Simulation summary

r²SCAN gives a (111)-oriented surface of orthorhombic Ga2SrB2O7 in Cmcm an E_surf of 1.09 J/m2.

r²SCAN predicts that the (021) surface of PdHf7O16 in C2/c (remark: perhaps lowered by a distortion) has an E_surf of 1.45 J/m2.

Experimentally, KCl (Fm-3m) has a formation enthalpy of -436.7 kJ/mol (298 K, Kubaschewski thermochemical tables). HSE06+D3 gives orthorhombic KCl in Cmcm a formation energy of -2.21 eV atom⁻¹.

a learned potential, on a structure that the potential relaxed and DFT didn't gives monoclinic Sn2Pb3Nb3Ti6K in C2/m a MLIP-relaxed volume (no DFT relaxation) of 21.46 Å3/atom, a formation energy from a machine-learning potential on its own relaxed structure without DFT relaxation of -0.244 eV atom⁻¹ and a MLP-predicted formation energy with respect to competing phases for a structure relaxed by the MLP only, without DFT of 42 meV atom⁻¹.

Measurements on KBe2(BO3)F2 (R32) find a volume of 11.78 Å³/atom (diffraction). r²SCAN predicts that KBe2(BO3)F2 in R32 has a mean atomic volume of 11.6 Å3/atom.

vdW-DF-cx gives rhombohedral La2Cs2GeTe2 in R-3m a net magnetization of 0.05 μB/atom.

r²SCAN predicts that hexagonal AlSr3P3 in P6_3/m has a mean atomic volume of 30.1 Å3/atom.

r2SCAN+rVV10 predicts that GdSnI8O23Cl in P1 has a shear modulus of 17 GPa and an E-modulus of 44 GPa.

As measured, VO2 (P21/c) has a density of 4.654 g/cm³. r2SCAN+U predicts that VO2(M1) in P2_1/c has a crystal density of 4.64 g cm⁻³ and an energy relative to the most stable decomposition products of 9 meV atom⁻¹.

BEEF-vdW, on RPBE's structures gives a (001)-oriented surface of tetragonal Nb2SiP3 in P-4m2 (slab: large) an adsorption energy ΔE_H calculated with the BEEF-vdW functional of -0.23 eV.

HSEsol gives Li3TaSe4 in I-43m a computed band gap of 2.00 eV.

r²SCAN gives monoclinic TiMnN2 in P2/c a crystal density of 5.42 g cm⁻³, an energy relative to the most stable decomposition products of 71 meV atom⁻¹, a cohesive energy of the solid of 5.57 eV atom⁻¹ and a density of states at the Fermi level of 0.06 per eV per atom.